Calculated properties

We ran DFT-PBE on ZrMoN2 (P-3m1) (+2% uniaxial strain along [1-100]) and found that its volume is 11 Å³/atom.
When rhombohedral S<sub>5</sub>Se<sub>2</sub>Zn<sub>7</sub> (#160) is calculated with DFT-PBEsol, the volume is 20 Å³/atom.
We ran DFT-r2SCAN on rhombohedral O<sub>3</sub>TiV (#161) (-2% equibiaxial strain in (10-10)) and found that its volume is 10 Å³/atom.
When cubic O<sub>2</sub>Ti (#227) is calculated with PET-MAD-S 1.6 (machine-learned potential), the volume is 24 Å³/atom. As measured, O2Ti (P42/mnm) has a volume of 10.41 Å³/atom (diffraction).
When Chevrel phase CaMo<sub>6</sub>S<sub>8</sub> is calculated with GFN1-xTB (tight binding), the volume is 18 Å³/atom.
When monoclinic NiPt<sub>3</sub>Si<sub>4</sub> (#6) (+1% equibiaxial strain in (001)) is calculated with DFT-PBE, the volume is 15 Å³/atom.
We ran DFT-PBEsol on tetragonal CoF<sub>3</sub>K (#123) ([110] axis strained uniaxially by +1.6%) and found that its volume is 13 Å³/atom. Experimentally, unstrained CoF3K (Pm-3m) has a volume of 13.49 Å³/atom (diffraction).
We ran DFT-PBE on tetragonal Hf<sub>3</sub>O<sub>8</sub>Ti (#121) ([110] axis strained uniaxially by -2.4%) and found that its volume is 11 Å³/atom.
We ran AM05 on ilmenite-type LiNbO<sub>3</sub> (#148) (at p = 12 GPa) and found that its volume is 10 Å³/atom. Experiment gives LiNbO3 (R-3) at ambient pressure a volume of 11.26 Å³/atom (diffraction).
When rhombohedral FePt (#166) is calculated with PET-OMat-S (machine-learned potential), the volume is 14 Å³/atom. When FePt (P4/mmm) is measured, the volume is 13.70 Å³/atom (diffraction).
We ran DFT-PBE on tetragonal Ba<sub>2</sub>O<sub>6</sub>ScTa (#123) (ordered, space group P4/mmm, 33% unlike pairs) and found that its volume is 14 Å³/atom.
When rhombohedral Cd<sub>2</sub>SeTe (#166) is calculated with DFT-PBE, the volume is 26 Å³/atom.
We ran DFT (LDA) on orthorhombic GeO<sub>4</sub>Si (#65) and found that its volume is 8 Å³/atom.
When cubic BiLi<sub>3</sub> is calculated with optB88-vdW, the volume is 19 Å³/atom.
When orthorhombic Ga<sub>2</sub>InP<sub>3</sub> (#21) is calculated with DFT-PBEsol, the volume is 22 Å³/atom.
When cubic CoTi (#221) (-3% equibiaxial strain in (001)) is calculated with MEAM (force field) (remark: not the ground state), the volume is 12 Å³/atom.
When tetragonal AgO<sub>6</sub>ScTi<sub>2</sub> (#121) is calculated with DFT-PBEsol, the volume is 11 Å³/atom.
We ran DFT-PBE on monoclinic CN<sub>3</sub>Nb<sub>4</sub> (#12) (chemically ordered, C2/m) and found that its volume is 11 Å³/atom.
When Hg2SeTe (R3m) (-1% uniaxial strain along [0001]) is calculated with Stillinger-Weber (force field), the volume is 31 Å³/atom.
We ran DFT-PBEsol on cubic FeLaO<sub>3</sub> (#221) and found that its volume is 11 Å³/atom. In the lab, FeLaO3 (Pnma) shows a volume of 12.11 Å³/atom (diffraction).
When tetragonal Ga<sub>3</sub>MnPr (#123) is calculated with DFT-PBE, the volume is 19 Å³/atom.
When orthorhombic AsMg<sub>3</sub>P (#67) is calculated with PET-OMAD-S+D3(BJ) (machine-learned potential), the volume is 21 Å³/atom.
We ran PET-OMat-S+D3(BJ) (machine-learned potential) on hexagonal MoS<sub>4</sub>W (#187) ([0001] axis strained uniaxially by +3.6%) and found that its volume is 18 Å³/atom.
When orthorhombic CoNbRu<sub>5</sub>Ta (#71) ([100] axis strained uniaxially by -1.5%) is calculated with DFT-PBE, the volume is 14 Å³/atom.